DFT results

Task: estimate the HSE06 result for B20 RuGe (space group P213) (+0.75% biaxial strain in the (111) plane).
Answer: calculated smallest direct gap 0.706 eV, energy relative to the unstrained cell 2.148 meV/atom and mean in-plane stress, positive in tension 3.224 GPa
As measured, unstrained RuGe (B20 cubic, P213) has a band gap of 0.15 eV (ceramic, electrical resistivity).

Task: estimate the SevenNet-l3i5 (machine-learned potential) result for MoCu2Au2 (space group P-3m1) (keeping the MoPd2Au2 lattice).
Answer: lowest optical phonon at the zone centre (negative if imaginary) 13.65 cm⁻¹